crystal  space group  case  functional  volume per atom [Å3/atom]  experiment
BaNi2PAs  I4mm  +1% biaxial strain in the (001) plane  PET-MAD-S 1.6 (machine-learned potential)  19.3  -
rock salt RbCl  Fm-3m, No. 225  -  RPBE  41.3  volume = 35.63 Å³/atom (diffraction)
Ho3 Ni6 Si2  Im-3m, No. 229  -  PBE  15.1  -
N5 Sc3 Y2  R-3m, No. 166  -  PET-OMat-S+D3(BJ) (machine-learned potential)  12.5  -
LT-TiPtGe  -  -1% (111) biaxial strain  PET-MAD-S 1.6 (machine-learned potential)  17.3  -
Al2 Ni1  Immm, No. 71  -0.8% (001) biaxial strain  r2SCAN  13.0  -
PdNi2Si6  I4/mmm  at 4.5 GPa  PBEsol  13.6  -
Be1 Br1 Cl1  Ima2, No. 46  -1% uniaxial deformation along [001]  r2SCAN+D3(BJ)  24.1  -
YAlO3  R-3c  -  PBE  10.4  YAlO3 (P63/mmc): volume = 12.34 Å³/atom (diffraction)
Au2 Y1  P6/mmm, No. 191  3 GPa  PBEsol  20.1  -
cubic perovskite BaGeO<sub>3</sub>  -  -  MACE-MPA-0 (machine-learned potential)  12.6  -
Ga1 In3 P4  P3m1, No. 156  +2% uniaxial deformation along [1-100]  GFN1-xTB (tight binding)  25.6  -
Mo1 W7  C2/m, No. 12  -  PET-OMat-S (machine-learned potential)  16.1  -
AgNi2In  F-43m  -  r2SCAN  14.5  -
Fe2 Ni1  C2/m, No. 12  +1% (001) biaxial strain  PBEsol  10.9  -
C1 Ca1 Co10 Ga3  Fmm2, No. 42  -  PBE  12.7  -
CdVO3  Cmmm  -  MACE-MPA-0 (machine-learned potential)  17.0  CdVO3 (Pnma): volume = 13.39 Å³/atom (diffraction)
Au2 I3  R-3c, No. 167  8 GPa  MACE-MPA-0 (machine-learned potential)  27.5  -
Al2 Cu1 Ir1  P4/mmm, No. 123  -  PBE  13.5  -
K1 Mn1 P2 S7  C2, No. 5  -  PET-OMat-S (machine-learned potential)  24.9  -
hexagonal WSi<sub>2</sub>  P6<sub>2</sub>22, No. 180  -  PBEsol  13.3  WSi2 (I4/mmm): volume = 13.48 Å³/atom (diffraction)
O3 Si1 Zn1  R32, No. 155  +2% (0001) biaxial strain  MACE-MPA-0 (machine-learned potential)  9.5  unstrained O3 Si1 Zn1 (C2/c): volume = 11.05 Å³/atom (diffraction)
IrIn2  Fddd  +1.6% biaxial strain in the (010) plane  SevenNet-0 (machine-learned potential)  20.7  -
Al2 La1 O6 Y1  R32, No. 155  -0.8% (0001) biaxial strain  MACE-MPA-0 (machine-learned potential)  10.7  -